compound	symmetry	experiment	theory	average volume per atom [Å³/atom]
Ag2GeS3	Cmc21	volume 22.06 Å³/atom (diffraction)	PET-OMat-S (machine-learned potential)	22.9